## W3SSe5 in #156
rVV10 results
B_0: 48 GPa

## BaCa2I6 in R-3m
r2SCAN+rVV10 results
average volume per atom: 43.7 A^3/atom

## Mn2NiPt9 in #164
DFT-PBEsol results
magnetic moment per atom: 0.78 μB per atom

## Ag2CdSiSe2Te2 in #5
DFT-HSE06 results
E_form: -0.37 eV atom⁻¹

## Ni5GeAs in #123
SevenNet-l3i5 (machine-learned potential) results
single-crystal elastic constant C44: 76.28 GPa
ν (Hill average): 0.355
polycrystalline longitudinal sound velocity: 5.228 km/s
transverse sound velocity v_t of the polycrystalline aggregate: 2.476 km/s
Debye temperature (elastic): 359.5 K

## osmium diselenide in #205
DFT-r2SCAN results
average volume per atom: 17.8 A^3/atom
lab value: volume 17.52 Å³/atom (diffraction)

## Ca2ThS4 in #65, -4.5% uniaxial deformation along [001]
DFT-PBEsol results
remark: without LO-TO splitting
maximum zone-center phonon frequency (no LO-TO splitting): 286 cm⁻¹

## CaSnP2O8 in #12
DFT-PBEsol results
Debye temperature (elastic): 508.3 K